Q: What does PBEsol give for Al2In3NAs3Sb in Cm?
A: The volume per atom is 23.7 A^3/atom.

Task: estimate the PBEsol result for Rb6AsBi in P-6m2.
Answer: volume per atom 46.1 A^3/atom

Task: estimate the EAM (force field) result for tetragonal AlCuAg in No. 107 (remark: doubtful: it relaxed to a cell whose proportions differ from the given one's by over 8%).
Answer: volume per atom 15.7 A^3/atom

Q: What does r2SCAN give for orthorhombic CrGe$_{2}$ in No. 62?
A: The volume per atom is 14.2 A^3/atom.

Q: What does r2SCAN give for triclinic Be$_{4}$Sn$_{4}$P$_{6}$BiSb in No. 1?
A: The volume per atom is 22.0 A^3/atom.

Q: What does PBEsol give for rhombohedral SnPt$_{2}$Zr$_{2}$Si in No. 160?
A: The volume per atom is 19.9 A^3/atom.

Q: What does optPBE-vdW give for ZrTe in P-6m2?
A: The volume per atom is 24.7 A^3/atom.
In the lab, it shows a volume of 23.68 Å³/atom (diffraction).

Q: What does r2SCAN give for Ti2CoIn in C2/m?
A: The volume per atom is 16.7 A^3/atom.

Task: estimate the PBEsol result for monoclinic Ir$_{8}$RhTi$_{3}$ in No. 10.
Answer: volume per atom 14.0 A^3/atom

Q: What does PET-OMat-S (machine-learned potential) give for Nb2VSi2 in P4/mbm?
A: The volume per atom is 15.2 A^3/atom.

Q: What does PBEsol give for orthorhombic IrAsTe in No. 29?
A: The volume per atom is 19.6 A^3/atom.

Q: What does rev-vdW-DF2 give for orthorhombic ScGeTe$_{4}$ in No. 36?
A: The volume per atom is 29.2 A^3/atom.